LaB6 (lanthanum hexaboride) (Pm-3m), under 7.5 GPa pressure
functional: PET-MAD-S 1.6 (machine-learned potential)
remark: without LO-TO splitting
highest zone-center phonon frequency: 1145 cm-1
experiment: LaB6 (Pm-3m) at ambient pressure: highest zone-centre phonon = 1258 cm⁻¹ (single crystal, A1g mode, highest of the Raman-active modes, Raman scattering)

BiSn (I-4m2)
functional: PBE
remark: without LO-TO splitting
highest zone-center phonon frequency: 82 cm-1

Cu6CrZr (Pmm2)
functional: MACE-MPA-0 (machine-learned potential)
remark: without LO-TO splitting
highest zone-center phonon frequency: 225 cm-1

HfZrS2Se2 (P-3m1), +3% uniaxial strain along [1-100]
functional: PBE+D3(BJ)
remark: without LO-TO splitting
highest zone-center phonon frequency: 318 cm-1

Sn2Zn3Cu (Pmm2)
functional: LDA
remark: without LO-TO splitting
highest zone-center phonon frequency: 249 cm-1

GaP (gallium monophosphide) (F-43m), using the GaAs cell parameters
functional: MACE-MPA-0 (machine-learned potential)
remark: without LO-TO splitting
highest zone-center phonon frequency: 285 cm-1
experiment: unstrained GaP (zinc blende, F-43m): highest zone-centre phonon = 367.3 cm⁻¹ (300 K, Raman scattering)

rock salt lanthanum monoantimonide (Fm-3m)
functional: PBE
remark: without LO-TO splitting
highest zone-center phonon frequency: 117 cm-1

Al3Cd (P-6m2)
functional: PET-MAD-S 1.6 (machine-learned potential)
remark: without LO-TO splitting
highest zone-center phonon frequency: 309 cm-1

La2Cl3Br3 (P-6)
functional: PET-MAD-S 1.6 (machine-learned potential)
remark: without LO-TO splitting
highest zone-center phonon frequency: 235 cm-1

4H-ZnS (P63mc), +1.5% shear strain between [11-20] and [1-100]
functional: PBEsol
remark: without LO-TO splitting
highest zone-center phonon frequency: 338 cm-1
experiment: unstrained ZnS (F-43m): highest zone-centre phonon = 277.5 cm⁻¹ (16 K, Raman scattering)

Cd2CaAs2 (P-3m1), biaxially strained by -0.5% in the (0001) plane
functional: SevenNet-0 (machine-learned potential)
remark: without LO-TO splitting
highest zone-center phonon frequency: 161 cm-1

KAsCO (R3m)
functional: LDA
remark: without LO-TO splitting
highest zone-center phonon frequency: 1753 cm-1

CuAu-ordered GaInSb2 (P-4m2), [110] axis strained uniaxially by +1%
functional: PBEsol
remark: without LO-TO splitting
highest zone-center phonon frequency: 200 cm-1

wurtzite SiGe (P63mc), +2% biaxial strain in the (0001) plane
functional: LDA
remark: without LO-TO splitting
highest zone-center phonon frequency: 400 cm-1
experiment: Si0.5Ge0.5 (diamond-type random alloy, Fd-3m): highest zone-centre phonon = 490 cm⁻¹ (film, 300 K, Raman scattering)

WSSe, ultrathin sheet, isotropic in-plane strain of +2.4%
functional: GFN1-xTB (tight binding)
remark: without LO-TO splitting
highest zone-center phonon frequency: 410 cm-1

ScLaAl2O6 (P-3m1)
functional: MACE-MPA-0 (machine-learned potential)
remark: without LO-TO splitting
highest zone-center phonon frequency: 786 cm-1

BiSbSTe2 (Cm)
functional: PET-OMAD-S (machine-learned potential)
remark: without LO-TO splitting
highest zone-center phonon frequency: 217 cm-1

Ta4GeC3 (P-43m), +1% uniaxial strain along [001]
functional: LDA
remark: without LO-TO splitting
highest zone-center phonon frequency: 698 cm-1

GeSi5 (I-4m2)
functional: PET-OMAD-S (machine-learned potential)
remark: without LO-TO splitting
highest zone-center phonon frequency: 492 cm-1

Ti2SnBaO6 (Amm2)
functional: SevenNet-l3i5 (machine-learned potential)
remark: without LO-TO splitting
highest zone-center phonon frequency: 625 cm-1

β-NaS (P63/mmc), +3% biaxial strain in the (11-20) plane, other dimensions held
functional: PBEsol
remark: without LO-TO splitting
highest zone-center phonon frequency: 437 cm-1
experiment: unstrained NaS (P63/mmc): highest zone-centre phonon = 450 cm⁻¹ (powder, Raman)

Mn2SiO4 (dimanganese silicate) (Fd-3m)
functional: rigid-ion Morse (force field)
remark: not the ground state; without LO-TO splitting
highest zone-center phonon frequency: 858 cm-1

CsCl-type RuSi (Pm-3m), at 12 GPa
functional: PBE
remark: without LO-TO splitting
highest zone-center phonon frequency: 261 cm-1

hexagonal chromium disilicide, -2.25% biaxial strain parallel to (0001), zero out-of-plane strain
functional: SevenNet-0 (machine-learned potential)
remark: without LO-TO splitting
highest zone-center phonon frequency: 384 cm-1
experiment: CrSi2 (P6222): highest zone-centre phonon = 456 cm⁻¹ (the highest Raman-active mode, at 295 K, by Raman spectroscopy, on a single crystal)